DFT results

- Cd2OS (P3m1): LDA volume 19.8 Å³ per atom
- CaAuCuGe2 (I-4m2): SG4 volume 18.5 Å³ per atom
- C₄TiW₃ (Amm2): r²SCAN density 12.84 g/cm³, mean distance to the nearest neighbour 2.176 Å, lattice constant a 2.925 Å, lattice constant b 5.628 Å, lattice constant c 10.18 Å, mean distance from the Ti site to its 6 nearest neighbours 2.228 Å
- InSeI (C2/m): SevenNet-l3i5+D3(BJ) (machine-learned potential) (remark: doubtful: it relaxed to a cell whose proportions differ from the given one's by over 8%) lowest optical phonon at the zone centre (negative if imaginary) 28.97 cm⁻¹
- IrNbTaTi (F4̄3m), -1.5% (001) biaxial strain: r²SCAN volume 15.9 Å³ per atom
- Al₂Co₃Mo₃ (R32), pressure: 8 GPa: PET-OMat-S (machine-learned potential) volume 13.0 Å³ per atom
- AgCuS₄SiZn (I4̄): HSE03+SOC elastic Debye temperature 322.5 K
- GaIn₂N₅Sc₂ (C2/m): r²SCAN formation energy -0.83 eV per atom
- gallium orthoniobate (F4̄3m): HSE06 calculated band gap 6.59 eV
- BaCdOSe (P63mc), +1.5% biaxial strain in the (0001) plane: DD-PBE0 calculated smallest direct gap 2.849 eV
- Ag₂AlPd₂ (I4/mmm), sheared by +1.5% between the [100] and [001] axes: WC calculated band gap 0.00 eV
- Cu₂In₃La (P6/mmm): r²SCAN elastic constant C33 142.1 GPa, elastic constant C44 48.15 GPa, Poisson's ratio (Hill average) 0.274, longitudinal speed of sound in a polycrystal 4.115 km/s, transverse speed of sound in a polycrystal 2.297 km/s, elastic Debye temperature 274.4 K
- C₄MoTi₂V (P2/m): PET-MAD-S 1.6 (machine-learned potential) shear modulus (Hill average) 154.3 GPa, Young's modulus (Hill average) 384.2 GPa, Poisson's ratio (Hill average) 0.245, longitudinal speed of sound in a polycrystal 8.649 km/s, transverse speed of sound in a polycrystal 5.027 km/s, elastic Debye temperature 773.9 K
- Ag₄AuSn (C2), -3.6% axial strain in the [001] direction: r²SCAN lattice constant a 8.861 Å, lattice constant b 5.174 Å, lattice constant c 5.451 Å, density 11.40 g/cm³, mean distance to the nearest neighbour 2.863 Å, shortest distance from Ag to its first shell of neighbours 2.861 Å
- Pb₇S₅Se₂ (R3̄m): PET-OMAD-S (machine-learned potential) elastic constant C44 44.54 GPa, Poisson's ratio (Hill average) 0.296, longitudinal speed of sound in a polycrystal 3.265 km/s, transverse speed of sound in a polycrystal 1.757 km/s, elastic Debye temperature 195.9 K
- Al₆HfZn₃Zr₂ (C2/m): PBEsol bulk modulus 113 GPa
- PdSn₃Y₂ (Cm), with the lattice vectors of Ca₂PdSn₃: r2SCAN+SOC (remark: doubtful: a control may not isolate what it is meant to, or may not be quite as described) density of states within about 0.2 eV of the Fermi level 0.449 states/eV per atom
- Cs₃F₄Tl (R3m): PET-MAD-S 1.6 (machine-learned potential) shear modulus (Hill average) 8.98 GPa, Young's modulus (Hill average) 23.69 GPa, elastic constant C11 35.53 GPa, elastic constant C12 16.63 GPa, elastic constant C13 16.80 GPa, elastic constant C33 26.92 GPa
- zinc-blende ZnSe, uniaxial [110] strain of +2.25%, laterally clamped: LDA+U static dielectric constant 9.7 [expt.: unstrained ZnSe (F-43m): static permittivity = 9.1 (unclamped)]
- Ti4NbCo (P4/mmm): PBEsol elastic constant C13 129.2 GPa, elastic constant C33 155.1 GPa, elastic constant C44 49.11 GPa, largest spin moment on one atom 0.323 μB, Poisson's ratio (Hill average) 0.381, longitudinal speed of sound in a polycrystal 5.624 km/s
- B₂TiW (Amm2): r²SCAN density 10.28 g/cm³, mean distance to the nearest neighbour 2.082 Å, lattice constant a 3.071 Å, lattice constant b 3.171 Å, lattice constant c 8.408 Å, mean distance from the W site to its 7 nearest neighbours 2.352 Å
- GeHg₂Te₄ (I4̄2m): HLE17 hole mass (harmonic mean over directions) 0.249 m_e [expt.: GeHg2Te4 (I-4): hole mass = 0.21 m_e (polycrystal, 323 K, density-of-states mass from Seebeck and Hall data)]
- AlAsGa₃P₃ (Cm): HSE06 (remark: doubtful: it includes the strain energy of another functional's geometry) formation energy -0.55 eV per atom
- MgH4O2BrCl (Cm): HSE06 volume 15.2 Å³ per atom
- Al₅As₄InSb₂ (P3m1): HSE06 (remark: doubtful: the gap is so narrow that the bands may be inverted) hole mass (harmonic mean over directions) 0.228 m_e
- Al₂RhRu (P4/mmm): PET-OMAD-S (machine-learned potential) bulk modulus 198 GPa
- H₂RbSn (C2): r²SCAN mean electron effective mass 0.44 electron masses
- AuRhS₂ (R3̄m): HISS calculated smallest direct gap 3.104 eV, hole mass (harmonic mean over directions) 0.912 m_e, shear modulus (Hill average) 41.94 GPa, Young's modulus (Hill average) 112.9 GPa, elastic constant C11 165.6 GPa, elastic constant C12 65.23 GPa
- EuZn (P4/mmm): r²SCAN density of states within about 0.4 eV of the Fermi level 2.046 states/eV per atom, largest spin moment on one atom 6.898 μB
- rubidium hexafluorohafnate(IV) (Fm3̄m): PBEsol formation energy -3.44 eV per atom
- BHfNaO₄ (I4̄), with the lattice vectors of NaBTiO₄: TPSS calculated band gap 4.87 eV
- Al₄As₂BSb₃ (R3m): HSE06 density of states within about 0.2 eV of the Fermi level 0.031 states/eV per atom